First-principles data

PET-MAD-S 1.6+D3(BJ) (machine-learned potential) predicts that InLuI6 (C2, no. 5) (remark: without LO-TO splitting) has a top optical phonon of 157 cm-1.
sX-LDA predicts that an AlGa2InO6(001) slab (C2/c, no. 15) (10.4 Å film) has an electron affinity of 5.00 eV.
r2SCAN+SOC gives NbLaSi3 (P63/mmc, no. 194) a density of states within about 0.4 eV of the Fermi level of 0.409 states/eV per atom.
DFT-PBEsol gives a neutral P-on-Au antisite (4-fold site) in Au4GeP10 (R3m) (30-atom cell) a density of states within about 0.4 eV of the Fermi level of 0.264 states/eV per atom.
HSE12s gives Cu2GeS3 (Fdd2) a theoretical smallest direct gap of 1.306 eV. Experiment gives Cu2GeS3 (Cc) a band gap of 1.65 eV (powder, 295 K, quantum-efficiency edge).
r2SCAN+D3(BJ) gives a free-standing 2D crystal of InSbSSe2 (P3m1, no. 156) (2 layers) a cleavage energy of 0.36 J/m2.
DFT-PBEsol gives InAl2 (P-3m1) a volume of 19.5 Å³/atom.
DFT-HSE06 predicts that Pb on the Si site (site 2 of 2) in kyanite (Al2SiO5) (1 in 4) has a theoretical widest gap near the Fermi level of 4.544 eV and a theoretical gap between filled and empty levels of 4.544 eV. As measured, undoped Al2SiO5 (kyanite, P-1) has a band gap of 9.4 eV (300 K, normal-incidence specular reflectance).